When Ni2Rb3CsO4 (Amm2) is calculated with GGA-PBEsol, the volume is 23 Å³ per atom. When Sc6AlGaSi4 (C2/m) (+1.6% biaxial strain in the (001) plane) is calculated with PET-OMAD-S (machine-learned potential) (remark: without LO-TO splitting), the highest zone-center phonon frequency is 376 cm⁻¹. When CrCu2O2 (P-3m1) is calculated with r2SCAN meta-GGA (remark: not the ground state), the formation energy is -1.3 eV per atom. When ZnHg2Be2S5 (I-4m2) is calculated with r2SCAN meta-GGA, the volume is 20 Å³ per atom. We ran HSEsol on CdZnMg3 (Imm2) (at 1.5 GPa) and found that its density of states within about 0.2 eV of the Fermi level is 0.252 states/eV per atom. When Al2Ga4N4SbP (Cm) (+1.5% biaxial strain in the (100) plane) is calculated with GGA-PBEsol (remark: without LO-TO splitting), the highest zone-center phonon frequency is 624 cm⁻¹. When CsSbS2 (R3m) is calculated with mTASK, the mean electron effective mass is 0.30 electron masses. When Li3FrS2 (P-3m1) is calculated with HSE06 hybrid DFT, the computed smallest direct gap is 3.723 eV. When InPS4 (I-4) is calculated with GLLB-SC, the computed band gap is 4.1 eV. In the lab, it shows a band gap of 3.44 eV. We ran GGA-PBEsol on CuLi2 (I4/mmm) and found that its volume is 14 Å³ per atom. We ran GGA-PBEsol on BaHN (Cmcm) and found that its static dielectric constant is 19. We ran BEEF-vdW on Ba2SrZn (Cmm2) and found that its volume is 47 Å³ per atom. We ran DFT-LDA on Al3P2Sb (I-4m2) (+2% biaxial strain in the (001) plane) and found that its volume is 23 Å³ per atom. We ran M06-SX on AgPdYMg (F-43m) and found that its density of states within about 0.2 eV of the Fermi level is 0.536 states/eV per atom and its mean Fermi velocity is 8.092 10⁵ m/s. We ran GGA-PBEsol on Ti3VCr2N6 (C2/m) (remark: doubtful) and found that its bulk modulus is 294 GPa. We ran HSE06 hybrid DFT on wurtzite BeO (P63mc) (+2% biaxial strain in the (10-10) plane) and found that its computed smallest direct gap is 9.159 eV. As measured, unstrained BeO (P63mc) has a band gap of 10.6 eV. When BiRbCl3F (Cm) is calculated with GGA-PBEsol, the static dielectric constant is 12. When AlGa2P2As (I-4m2) is calculated with HSE06 hybrid DFT, the computed band gap is 2.1 eV. When AuTi2 (I4/mmm) is calculated with vdW-DF-cx, the formation energy is -0.4 eV per atom. We ran r2SCAN meta-GGA on MgCd2Te3 (Cc) and found that its formation energy is -0.7 eV per atom. We ran r2SCAN+rVV10 on WSSe (R3m) (at 4 GPa) and found that its volume is 18 Å³ per atom. When SnCdCa2N (P4/mmm) is calculated with r2SCAN meta-GGA, the resistivity times mean free path, ρλ (along c) is 12.78 10⁻¹⁶ Ω m². When Zn3MgTe4 (R3m) is calculated with PBE0-1/3, the computed smallest direct gap is 3.385 eV. When Zn3MgTe4 (alloy, F-43m) is measured, the band gap is 2.4 eV (UV-vis-NIR transmittance). We ran GGA-PBEsol on CuTi5 (Cmmm) and found that its lowest optical phonon at the zone centre (negative if imaginary) is 119.6 cm⁻¹. We ran GGA-PBEsol on Nb2GeSn (R-3m) (on the lattice of Pb2GeSn) and found that its mean distance to the nearest neighbour is 2.558 Å and its mean distance from the Nb site to its 4 nearest neighbours is 2.674 Å. When HfMgF6 (Fm-3m) is calculated with PET-MAD-S 1.6 (machine-learned potential), the shear modulus (Hill average) is 39.75 GPa, the Young's modulus (Hill average) is 102.2 GPa, the elastic constant C11 is 200.9 GPa, the elastic constant C12 is 18.55 GPa, the elastic constant C44 is 21.04 GPa and the Poisson's ratio (Hill average) is 0.285. When MoSSe (Pnma) is calculated with GGA-PBEsol (remark: without LO-TO splitting), the highest zone-center phonon frequency is 361 cm⁻¹. As measured, MoSSe (Janus 2H-type monolayer, P3m1) has a highest zone-centre phonon of 441 cm⁻¹ (monolayer, 298 K, Raman). We ran SevenNet-l3i5 (machine-learned potential) on GaCo3Mg2 (R-3m) (-2% biaxial strain in the (0001) plane) and found that its volume is 14 Å³ per atom. We ran HSE06 hybrid DFT on Y4N2Br3Cl3 (Cm) and found that its computed band gap is 3.1 eV. We ran GGA-PBEsol on W2AlRh (Pmm2) and found that its formation energy is -0.1 eV per atom. When Al2Sc2InN5 (Imm2) is calculated with r2SCAN meta-GGA, the volume is 13 Å³ per atom. We ran HSE06 hybrid DFT on Zn2Cd4Se2TeS3 (P1) and found that its computed band gap is 1.9 eV.